{"compound": "BBa2N3Sr", "space_group": "P4/mmm, #123", "system": "electrons in the conduction band", "method": "r2SCAN + SOC", "remark": "The undoped crystal's own electrons and holes change the coefficient by 10 μV/K or more up to 10¹⁸ per cm³ at 900 K, and the second set's often at heavier doping and lower temperature too. Those values hang on the gap, and on giving electrons and holes the same relaxation time. r2SCAN usually makes a gap too narrow. HSE06 gives these bands a gap of 1.80 eV", "Seebeck coefficient at 300 K and a carrier concentration of 1e+18 cm⁻³ [uV/K]": -412, "Seebeck coefficient at 300 K and a carrier concentration of 1e+19 cm⁻³ [uV/K]": -220, "Seebeck coefficient at 300 K and a carrier concentration of 1e+20 cm⁻³ [uV/K]": -73, "Seebeck coefficient at 300 K and a carrier concentration of 1e+21 cm⁻³ [uV/K]": -46}
{"compound": "K2Ca3Si3O10", "space_group": "C2/c", "system": "at 300 K", "method": "r2SCAN meta-GGA", "third-order anharmonic force in classically sampled thermal configurations as a percent of the harmonic force": 15, "% of heat-carrying phonon scattering from 4ph processes": 19, "coherence contribution to lattice thermal conductivity in percent": 43}
{"compound": "BeH2O2", "space_group": "P212121, #19", "system": "at T = 300 K", "method": "r2SCAN meta-GGA", "wavenumber below which modes carry 50% of the heat in a polycrystal with 100 nm grains [1/cm]": 128, "wavenumber below which modes carry 90% of the heat in a polycrystal with 100 nm grains [1/cm]": 322}
{"compound": "HgCdS2", "space_group": "P3m1", "method": "HSE06 + SOC", "undoped a-axis Seebeck coefficient at 900 K [uV/K]": -469, "intrinsic S_cc(900 K) [uV/K]": -553}
{"compound": "beta-Ta", "space_group": "P42/mnm, #136", "method": "r2SCAN meta-GGA", "phonon free energy at 50 K [meV atom⁻¹]": 23, "phonon free energy at 100 K [meV atom⁻¹]": 18, "phonon free energy at 200 K [meV atom⁻¹]": -5, "phonon free energy at 298 K [meV atom⁻¹]": -41, "phonon free energy at 600 K [meV atom⁻¹]": -192, "phonon free energy at 1000 K [meV atom⁻¹]": -453}
{"compound": "AgO8P2Pd2", "space_group": "Fddd, #70", "system": "at T = 600 K", "method": "r2SCAN meta-GGA", "heat-carrier mean free path (median) [nm]": 23, "median group velocity of heat-carrying phonons [km/s]": 2.7, "median phonon lifetime (heat-carrying modes) [ps]": 8.0}
{"compound": "alpha-CaF2", "measured": "zone-centre LO phonon 482 cm⁻¹ (cubic, 298 K)", "method": "r2SCAN meta-GGA", "frequency of the strongest IR mode [1/cm]": 262, "intensity of the strongest IR band [km/mol]": 825, "total infrared intensity [km/mol]": 825, "highest polar LO phonon frequency [1/cm]": 476}
{"compound": "FeRuSnTi", "space_group": "F-43m, #216", "system": "at T = 300 K", "method": "r2SCAN meta-GGA", "third-order anharmonic force in classically sampled thermal configurations as a percent of the harmonic force": 13, "% of heat-carrying phonon scattering from 4ph processes": 4, "coherence contribution to lattice thermal conductivity in percent": 1}
{"compound": "Ba2Mg2P3", "space_group": "C2/m, #12", "method": "HSE06 + SOC", "n_i at 600 K [cm^-3]": 1.3e+16, "n_i at 900 K [cm^-3]": 4.8e+17}
{"compound": "AuGaHf", "space_group": "P-6m2, #187", "method": "r2SCAN meta-GGA", "plasma frequency along the a axis [eV]": 2.6, "ω_p (E ∥ c) [eV]": 2.1}
{"compound": "AsFO", "space_group": "P21, #4", "method": "r2SCAN+rVV10 and r2SCAN", "C44 [GPa]": 27.2, "C55 [GPa]": 5.9, "C66 [GPa]": 10.3, "C15 [GPa]": -1.5, "C25 [GPa]": -5.4, "C35 [GPa]": -7.8}
{"compound": "ordered Ge0.25Si0.75", "space_group": "P-4m2, #115", "method": "r2SCAN meta-GGA", "fixed-lattice dE_CBM/dT at 300 K [meV/K]": -0.10, "zero-point shift ΔE_CBM excluding lattice expansion [meV]": -24, "phonon-induced CBM shift at T = 300 K in a fixed cell [meV]": -42}
{"compound": "dolomite (C2CaMgO6)", "measured": "highest zone-centre phonon 1441 cm⁻¹ (295 K, Raman)", "method": "r2SCAN meta-GGA", "remark": "without LO-TO splitting", "highest-frequency Γ mode without LO–TO splitting [1/cm]": 1453}
{"compound": "C4H6CoO6", "space_group": "P21/c", "method": "r2SCAN+U+rVV10 and HSE06", "electronic dielectric constant": 2.59, "ε_ionic": 1.65, "optical refractive index": 1.61, "birefringence Δn": 0.077, "below-gap reflectance": 0.055, "electronic contribution to the polarizability [Å³ per formula unit]": 12.2}
{"compound": "FOV", "space_group": "Pmn21, #31", "method": "r2SCAN+U", "remark": "has imaginary modes; without LO-TO splitting", "highest-frequency Γ mode without LO–TO splitting [1/cm]": 718}
{"compound": "ordered CdSnSb1.5P0.5", "space_group": "C2, #5", "system": "electrons in the conduction band", "method": "HSE06 + SOC", "Seebeck coefficient at 300 K and a carrier concentration of 1e+18 cm⁻³ [uV/K]": -101, "Seebeck coefficient at 300 K and a carrier concentration of 1e+19 cm⁻³ [uV/K]": -38}
{"compound": "changchengite (BiIrS)", "method": "r2SCAN meta-GGA", "remark": "signs depend on the cell's orientation", "electrooptic constant r41 [pm/V]": 1.24}
{"compound": "Cu3SSe2TaTe", "space_group": "Cm, #8", "system": "at T = 300 K", "method": "r2SCAN meta-GGA", "wavenumber below which modes carry 50% of the heat in a polycrystal with 100 nm grains [1/cm]": 42, "wavenumber below which modes carry 90% of the heat in a polycrystal with 100 nm grains [1/cm]": 69}
{"compound": "ordered MgSe0.8S0.2", "space_group": "Immm, #71", "method": "r2SCAN meta-GGA", "Δa/a_0 in percent at a ΔV/V_0 of 1%": 0.33, "Δb/b (%) per 1% ΔV/V": 0.33, "Δc/c_0 in percent at a ΔV/V_0 of 1%": 0.33}
{"compound": "AlB2-type NbB2", "space_group": "P6/mmm", "measured": "linear thermal expansion coefficient 8 10⁻⁶/K", "method": "r2SCAN meta-GGA", "mean coefficient of linear thermal expansion at 100 K [10⁻⁶/K]": 2.4, "mean coefficient of linear thermal expansion at 200 K [10⁻⁶/K]": 4.8, "mean coefficient of linear thermal expansion at 300 K [10⁻⁶/K]": 6.4, "mean coefficient of linear thermal expansion at 400 K [10⁻⁶/K]": 7.3, "mean coefficient of linear thermal expansion at 500 K [10⁻⁶/K]": 7.8, "mean coefficient of linear thermal expansion at 700 K [10⁻⁶/K]": 8.4}
{"compound": "ClNSr2", "space_group": "R-3m, #166", "method": "r2SCAN meta-GGA", "average on-site IFC (Sr) [N/m]": 101, "average on-site IFC (N) [N/m]": 91, "average on-site IFC (Cl) [N/m]": 44}
{"compound": "BiCoTi", "space_group": "F-43m, #216", "system": "hole carriers", "method": "r2SCAN + SOC", "remark": "The undoped crystal's own electrons and holes change the coefficient by 10 μV/K or more up to 10¹⁹ per cm³ at 900 K, and the second set's often at heavier doping and lower temperature too. Those values hang on the gap, and on giving electrons and holes the same relaxation time. HSE06 gives these bands a gap of 1.10 eV", "Seebeck coefficient at 900 K and a carrier concentration of 1e+18 cm⁻³ [uV/K]": 249, "Seebeck coefficient at 900 K and a carrier concentration of 1e+19 cm⁻³ [uV/K]": 596, "Seebeck coefficient at 900 K and a carrier concentration of 1e+20 cm⁻³ [uV/K]": 449, "Seebeck coefficient at 900 K and a carrier concentration of 1e+21 cm⁻³ [uV/K]": 262}
{"compound": "BaLa2O4", "space_group": "Fd-3m, #227", "method": "r2SCAN meta-GGA", "average on-site IFC (Ba) [N/m]": 98, "average on-site IFC (La) [N/m]": 194, "average on-site IFC (O) [N/m]": 99}
{"compound": "AgHf", "space_group": "P4/nmm, #129", "method": "PBEsol + SOC", "median phonon energy weighted by contribution to the resistivity at 77 K [meV]": 11}